First-principles data

orthorhombic perovskite TbScO3 was studied in DFT (r2SCAN), where its unit cell dimension a equals 5.721 Å and its cell length b equals 7.916 Å. Measurements on it find a = 5.454, b = 5.723, c = 7.915 Å (orthorhombic perovskite, single crystal, Pbnm setting, on the paper's own axes). Within MS2, CeRu4P12 [Im-3] is found to have a mean atomic volume of 15.2 A^3/atom. SmRh2 [Fd-3m] was studied in BEEF-vdW (remark: 4f moments left out), where its net magnetic moment μ equals 0.00 Bohr magnetons per atom. Experiment gives SmRh2 (Fd-3m) a saturation moment per atom of 0.177 μB (cubic Laves). marcasite-type RuSb2 was studied in HSE06, corrected for spin-orbit coupling, where its calculated bandgap equals 0.52 eV. As measured, it has a band gap of 0.29 eV (marcasite, single crystal, electrical resistivity). B1 HfC was studied in revPBE+D3, where its mean atomic volume equals 12.3 A^3/atom. Within optB86b-vdW, CdCr2S4 thiospinel is found to have a calculated direct band gap of 0.76 eV. magnetoplumbite (PbFe12O19) was studied in r2SCAN0, where its unit cell dimension a equals 5.865 Å and its cell parameter along the c axis equals 22.916 Å. In experiments on PbFe12O19 (P63/mmc), a = 5.877, c = 23 Å (magnetoplumbite). Within HSEsol, rock-salt RbBr is found to have an elastic modulus C33 of 34.5 GPa, an elastic modulus C44 of 4.2 GPa and an elastic modulus C66 of 4.2 GPa. In the lab, it shows a C44 of 3.87 GPa (single crystal, 220 K). Pd2MnSn [Fm-3m] was studied in DFT (r2SCAN), where its mean atomic volume equals 16.3 A^3/atom. In the lab, it shows a volume of 16.25 Å³/atom (diffraction). Within r2SCAN+D3, the Mn-Ni compound MnNi [P4/mmm, tetragonal] is found to have a formation energy per atom of -0.29 eV/atom. D022 NbAl3 was studied in DFT (r2SCAN), where its cell parameter along the c axis equals 8.583 Å. Experiment gives NbAl3 (I4/mmm) a = 3.841, c = 8.641 Å. Within optB88-vdW, eta-TiNi3 [P63/mmc] is found to have an elastic modulus C33 of 359 GPa, an elastic modulus C44 of 82.8 GPa and an elastic modulus C66 of 100 GPa. K2Ce(PO4)2 [I4_1/amd, tetragonal] was studied in hybrid DFT (HSE06), where its mean atomic volume equals 15.9 A^3/atom. As measured, it has a volume of 15.86 Å³/atom (diffraction). Within DFT-PBEsol, In4Te3 (indium telluride) [Pnnm, orthorhombic] is found to have a unit cell dimension a of 12.692 Å, a cell length b of 15.378 Å and a cell parameter along the c axis of 4.466 Å. As measured, it has a = 12.756, b = 15.63, c = 4.441 Å (diffraction, on the paper's own axes). tetragonal CsAuBr3 perovskite [I4/mmm] was studied in r2SCAN-L, where its calculated bandgap equals 0.53 eV. In experiments on it, the band gap is 1.6 eV. NaNO2 [Imm2] was studied in r2SCANh, where its elastic modulus C33 equals 72.1 GPa, its elastic modulus C44 equals 15.4 GPa and its elastic modulus C66 equals 10.4 GPa. the Gd-Ni compound GdNi [Cmcm, orthorhombic] was studied in DFT (r2SCAN), where its mean atomic volume equals 20.4 A^3/atom. When GdNi (Cmcm) is measured, the volume is 20.66 Å³/atom (diffraction). Ga2Sn2S5 (gallium tin sulfide) [Pna2_1, orthorhombic] was studied in HSEsol, where its formation energy per atom equals -0.66 eV/atom. Within PBE0, chalcopyrite CuInSe2 [I-42d] is found to have an aggregate shear modulus of 23.9 GPa, an aggregate Young's modulus of 63.1 GPa, an isotropic Poisson's ratio of 0.319, an elastic modulus C11 of 76.1 GPa, an elastic modulus C12 of 47.8 GPa and an elastic modulus C13 of 48.8 GPa. When it is measured, the shear modulus is 21.81 GPa (polycrystal, 295 K, from pulse-echo speeds of sound), the Young's modulus is 68.8 GPa (chalcopyrite, ultrasound) and the Poisson's ratio is 0.35 (polycrystal, 295 K, from pulse-echo speeds of sound). Within r2SCAN0, Nd4InSbS9 [P4_32_12, tetragonal] (r2SCAN-optimized structure) (remark: 4f levels left out) is found to have a calculated direct band gap of 4.07 eV. orthorhombic GeS [Pnma] (on the r2SCAN+rVV10 structure) was studied in an optimally tuned hybrid with spin-orbit coupling, where its calculated direct band gap equals 1.72 eV. Experimentally, GeS (Pnma) has a smallest direct gap of 1.6 eV (single crystal, room-temperature absorption). Within MS2, linnaeite (Co3S4) is found to have a formation energy per atom of -0.60 eV/atom. In experiments on it, the formation enthalpy is -359.2 kJ/mol (298 K). rock-salt CaSe (at the r2SCAN+rVV10 geometry) was studied in B3LYP, where its calculated bandgap equals 3.45 eV. Measurements on it find a band gap of 3.85 eV (NaCl type, single crystal, 2 K, indirect, X conduction band to Γ valence band). Within BLYP, ScCl3 (scandium chloride) [R-3, rhombohedral] (remark: it relaxed far from the starting structure) is found to have a mean atomic volume of 50.5 A^3/atom. Experiment gives ScCl3 (R-3) a volume of 26.11 Å³/atom (293 K, diffraction). Yb2CdS4 (ytterbium cadmium sulfide) [Fd-3m, cubic] was studied in revPBE, where its unit cell dimension a equals 11.313 Å. In experiments on it, a = 11.04 Å (spinel). Ta [Im-3m, cubic] was studied in r2SCANh, where its ΘD equals 263 K. Measurements on it find a Debye temperature of 240 K (compiled low-temperature limit). Within revPBE, FeGe(OH)6 [P1, triclinic] is found to have an incompressibility of 61 GPa. In the lab, FeGe(OH)6 (tetragonal stottite, P42/n) shows a bulk modulus of 78.4 GPa (single crystal, 300 K, high-pressure single-crystal X-ray diffraction). Within DFT (r2SCAN), spinel CdIn2S4 (at the r2SCAN+D4 geometry) (remark: of the electrons alone, at long wavelengths) is found to have a refractive index of 2.52 and a double refraction of 0.000. In the lab, CdIn2S4 (Fd-3m) shows a refractive index of 2.55. Within revPBE, Re2C (rhenium carbide) [P6_3/mmc, hexagonal] is found to have a unit cell dimension a of 2.865 Å and a cell parameter along the c axis of 9.920 Å. Experiment gives it a = 2.842, c = 9.858 Å (powder XRD). Within revPBE, C15 ZrMo2 [Fd-3m] is found to have an aggregate shear modulus of 57.4 GPa, an aggregate Young's modulus of 156 GPa, an isotropic Poisson's ratio of 0.358, an elastic modulus C11 of 249 GPa, an elastic modulus C12 of 150 GPa and an elastic modulus C13 of 150 GPa. As measured, ZrMo2 (Fd-3m) has a shear modulus of 66.1 GPa (C15 Laves, polycrystal, corrected for porosity, sample contains 5% Mo, pulse-echo ultrasound). GdAs [Fm-3m] was studied in PBE+D3, where its unit cell dimension a equals 5.811 Å. As measured, it has a = 5.86 Å (NaCl structure). Within HSEsol, Nd2Zr2O7 (neodymium zirconium oxide) [Fd-3m, cubic] (remark: the highest of several) is found to have a νLO(Γ) of 688 cm-1.